formula, symmetry, system, functional, result, measured
MgCd₃Zn₂O₆, R3, "La_Mg defect, 1 in 4", DFT (r2SCAN), length of lattice vector a 5.917 angstrom; c-axis lattice parameter 16.98 angstrom; avg. dopant–NN distance (4 neighbors) 2.305 angstrom; volumetric strain based on volume per atom 2.611 %, -
NiAu₄Ag, P4/mmm, -, DFT (r2SCAN), length of lattice vector a 2.906 angstrom; c-axis lattice parameter 11.57 angstrom; theoretical density 16.23 g/cc; average nearest-neighbour interatomic distance 2.768 angstrom; smallest interatomic separation 2.633 angstrom, -
Mg₂Zn₅S₆Se, R3m, "In_Zn defect (site 5 of 5), 1 in 15", DFT (r2SCAN), length of lattice vector a 3.921 angstrom; c-axis lattice parameter 67.34 angstrom; avg. dopant–NN distance (4 neighbors) 2.645 angstrom; volumetric strain based on volume per atom 2.144 %, -
ScIn₃S₆, P2₁/m, -, DFT (r2SCAN), length of lattice vector a 10.66 angstrom; unit cell dimension b 3.800 angstrom; c-axis lattice parameter 11.12 angstrom, -
Zr2AuHg, Fmmm, -, DFT (PBEsol), length of lattice vector a 6.099 angstrom; unit cell dimension b 6.138 angstrom; c-axis lattice parameter 8.404 angstrom; theoretical density 12.24 g/cc; average nearest-neighbour interatomic distance 3.016 angstrom; average distance from Hg to its 12 nearest neighbors 3.030 angstrom, -
TaRuNi₄, F-43m, -, DFT (r2SCAN), length of lattice vector a 6.599 angstrom, -
CaCu₄P₂, R-3m, -, DFT (r2SCAN), length of lattice vector a 3.994 angstrom; c-axis lattice parameter 22.37 angstrom, -
rock-salt PbTe, -, "Hf_Pb defect, 1 in 16", DFT (r2SCAN), length of lattice vector a 6.516 angstrom; avg. dopant–NN distance (6 neighbors) 2.955 angstrom; volumetric strain based on volume per atom -0.990 %, -
VSe, Cmcm, -, DFT (r2SCAN), length of lattice vector a 3.840 angstrom; unit cell dimension b 6.373 angstrom; c-axis lattice parameter 6.032 angstrom, -
PtTe₂, P-3m1, "Ru_Pt defect, 1 in 9", DFT (PBEsol), length of lattice vector a 4.030 angstrom; c-axis lattice parameter 5.135 angstrom; avg. dopant–NN distance (6 neighbors) 2.622 angstrom; volumetric strain based on volume per atom -1.006 %, -
N₅S₅Cl, C2/c, -, r²SCAN+D3(BJ), length of lattice vector a 7.958 angstrom; unit cell dimension b 14.26 angstrom; c-axis lattice parameter 7.129 angstrom, -
ordered PbS₀.₄Te₀.₆, R-3m, "Na_Pb defect (site 1 of 3), 1 in 20", DFT (r2SCAN), length of lattice vector a 4.439 angstrom; c-axis lattice parameter 54.51 angstrom; avg. dopant–NN distance (6 neighbors) 3.201 angstrom; volumetric strain based on volume per atom -1.012 %, -
TiNb₂C₂, C2/c, "Zr_Ti defect, 1 in 6", DFT (r2SCAN), length of lattice vector a 5.416 angstrom; unit cell dimension b 9.435 angstrom; c-axis lattice parameter 5.421 angstrom; avg. dopant–NN distance (4 neighbors) 2.260 angstrom; volumetric strain based on volume per atom 1.390 %, -
MgFeF₄, C2/c, -, DFT (r2SCAN), length of lattice vector a 6.850 angstrom; unit cell dimension b 10.85 angstrom; c-axis lattice parameter 4.913 angstrom; theoretical density 3.878 g/cc; average nearest-neighbour interatomic distance 1.985 angstrom; β (conventional cell) 132.9 deg, -
ScCuSe₂, P3m1, -, DFT (r2SCAN), length of lattice vector a 3.916 angstrom; c-axis lattice parameter 6.298 angstrom, -
Sr₂ZrAlO₆, Fm-3m, "Ti_Zr defect, 1 in 4", DFT (r2SCAN), length of lattice vector a 7.881 angstrom; avg. dopant–NN distance (6 neighbors) 1.965 angstrom; volumetric strain based on volume per atom -1.887 %, -
Cs₃TaPo₄, I-43m, -, DFT (r2SCAN), length of lattice vector a 9.392 angstrom; theoretical density 5.676 g/cc; average nearest-neighbour interatomic distance 3.131 angstrom; average distance from Ta to its 4 nearest neighbors 2.710 angstrom, -
monoclinic ZrO₂, P2₁/c, "Ca_Zr defect, 1 in 8", DFT (r2SCAN), length of lattice vector a 5.288 angstrom; unit cell dimension b 5.236 angstrom; c-axis lattice parameter 5.298 angstrom; avg. dopant–NN distance (7 neighbors) 2.339 angstrom; volumetric strain based on volume per atom 2.175 %, -
Na2ThF6, P321, "Cl substituting for F (3-fold site), 1 in 18", hybrid DFT (HSE06), length of lattice vector a 6.045 angstrom; c-axis lattice parameter 3.857 angstrom; avg. dopant–NN distance (3 neighbors) 2.813 angstrom; volumetric strain based on volume per atom 3.810 %, -
MoP, P3m1, "Br_P defect, 1 in 18", DFT (r2SCAN), length of lattice vector a 3.249 angstrom; c-axis lattice parameter 3.191 angstrom; avg. dopant–NN distance (6 neighbors) 2.541 angstrom; volumetric strain based on volume per atom 1.142 %, -
anorpiment (As2S3), P-1, -, r²SCAN+D3(BJ), length of lattice vector a 5.769 angstrom; unit cell dimension b 8.783 angstrom; c-axis lattice parameter 10.26 angstrom, "a = 5.758, b = 8.717, c = 10.268 Å (single crystal, single-crystal X-ray diffraction, on the paper's own axes)"
MgCdHg₃Te₅, Cm, -, DFT (r2SCAN), length of lattice vector a 8.030 angstrom; unit cell dimension b 13.91 angstrom; c-axis lattice parameter 19.04 angstrom, -
CuIn₃As₂Te₂, P-4m2, "Hg_Cu defect, 1 in 4", DFT (r2SCAN), length of lattice vector a 4.433 angstrom; c-axis lattice parameter 12.35 angstrom; avg. dopant–NN distance (4 neighbors) 2.834 angstrom; volumetric strain based on volume per atom 2.849 %, -
CaAu₂Al, Pnma, -, DFT (r2SCAN), length of lattice vector a 7.525 angstrom; unit cell dimension b 7.108 angstrom; c-axis lattice parameter 6.108 angstrom, -